DFT results

With DFT (r2SCAN), we obtain for Ta2TiC3 [I4/mmm] a formation enthalpy of -0.89 eV atom⁻¹.
With evGW0@r2SCAN, we obtain for ordered Sc0.5Al0.5N [P-4m2] (+2% biaxial strain in the (001) plane) a computed smallest valence-to-conduction band gap at the same k-point of 4.531 eV.
Calculations on Cd2SnSiAs4 [I-42m] with PET-MAD-S 1.6 (machine-learned potential) yield a lowest Γ-point phonon frequency excluding acoustic modes (imaginary reported as negative) of 56.69 1/cm, a directionally averaged lattice thermal conductivity κL at room temperature of 7.535 W/mK, a lattice contribution to the thermal conductivity normal to the c axis at room temperature of 8.116 W/mK, a lattice thermal conductivity in the c direction at room temperature of 6.373 W/mK and an orientation-averaged phonon thermal conductivity at room temperature for isotopically pure material of 7.697 W/mK.
With DFT (LDA), we obtain for Hf2NbInC [P4/mmm] an average volume per atom of 16.9 Å^3/atom.
Calculations on Ti2Pd3 [C2/m] with hybrid DFT (HSE06) (remark: doubtful: it relaxed to a cell whose proportions differ from the given one's by over 8%) yield a formation enthalpy of -0.68 eV atom⁻¹.
With hybrid DFT (HSE06), we obtain for CdHfO3 [R-3] (on the lattice of MgHfO3) a computed Eg of 5.28 eV.
Calculations on Cu2AgSbTe4 [C2/m] with DFT (r2SCAN) yield a calculated density of 7.018 g/cm3, a mean NN distance of 2.722 angstrom, an a of 11.37 angstrom, a b lattice parameter of 8.226 angstrom, a cell length c of 4.387 angstrom and an angle between the a and c axes of the conventional cell of 90.75 degrees.
Measurements on Co2As2O7 (P-1) at ambient pressure find a volume of 11.81 Å³/atom (295 K, diffraction). With LDA+U, we obtain for cobalt pyroarsenate [C2/m] (at 15 GPa) an average volume per atom of 10.3 Å^3/atom.
Calculations on LiMgBN2 [I-4m2] with DFT (LDA) yield an average volume per atom of 12.2 Å^3/atom.
With rVV10, we obtain for MoCl6 [R-3] (at 8 GPa) a lowest Γ-point phonon frequency excluding acoustic modes (imaginary reported as negative) of 113.7 1/cm.
Calculations on Zr2Pd4ZnAl [P-3m1] with DFT (r2SCAN) yield a formation enthalpy of -0.77 eV atom⁻¹.
Calculations on AgCu2PS4 [Pmn2_1] (-1.6% biaxial strain in the (001) plane) with DFT (r2SCAN) yield a static relative permittivity of 9.4.
Calculations on half-Heusler ZrNiGe [F-43m] with DFT (r2SCAN) yield an a of 5.856 angstrom, a calculated density of 7.362 g/cm3, a mean NN distance of 2.536 angstrom, a smallest first-neighbour distance of nickel of 2.536 angstrom and a first-shell Ni bond distance (max.) of 2.536 angstrom.
With MS2, we obtain for BaMg2Zn2 [I4/mmm] a near-Fermi-level density of states (DOS, window half-width ≈ 0.2 eV) of 0.761 states/eV per atom.
Calculations on Ga2BAs3 [I-4m2] (+3% biaxial strain in the (001) plane) with PBEsol+D3(BJ) yield an average volume per atom of 19.8 Å^3/atom.
With DFT (r2SCAN), we obtain for Ti2WAu [Ama2] an average volume per atom of 16.2 Å^3/atom.
In experiments on unstrained ZnS (F-43m), the highest zone-centre phonon is 277.5 cm⁻¹ (16 K, Raman scattering). With DFT-PBEsol, we obtain for zinc sulfide [P3m1] (-1% biaxial strain in the (10-10) plane) (remark: without LO-TO splitting) a highest-frequency Γ mode without LO–TO splitting of 344 1/cm.
With DFT-PBEsol, we obtain for GdSnN [P4/nmm] (at 2 GPa) a near-Fermi-level density of states (DOS, window half-width ≈ 0.2 eV) of 0.478 states/eV per atom, a spin polarisation near the Fermi level of 17.80 % and a maximum local spin moment of 6.741 μ_B.
Calculations on TiZnGa [P-6m2] with optPBE-vdW yield a lowest Γ-point phonon frequency excluding acoustic modes (imaginary reported as negative) of 74.24 1/cm.
With WC, we obtain for CaAuInGa [C2/m] (at 1.5 GPa) a near-Fermi-level density of states (DOS, window half-width ≈ 0.2 eV) of 0.309 states/eV per atom.
Calculations on Mg4HfGe3O12 [P-1] with WC yield a computed Eg of 3.19 eV.
Calculations on Ti2TaNbC4 [P4mm] with DFT (LDA) yield a formation enthalpy of -0.83 eV atom⁻¹.
With r2SCAN+D3(BJ), we obtain for TiSnTaSe6 [P3m1] (+2% biaxial strain in the (10-10) plane, other dimensions held) a mean NN distance of 2.615 angstrom, a smallest first-neighbour distance of tantalum of 2.619 angstrom and a first-shell Ta bond distance (max.) of 2.632 angstrom.
With MACE-MPA-0 (machine-learned potential), we obtain for ordered Zn0.8Hg0.2O [I4/m] a shear modulus (VRH average) of 40.51 GPa, an E_VRH of 110.6 GPa, an elastic stiffness constant C11 of 162.1 GPa, an elastic stiffness constant C12 of 107.4 GPa, an elastic stiffness constant C13 of 127.9 GPa and an elastic stiffness constant C33 of 202.0 GPa.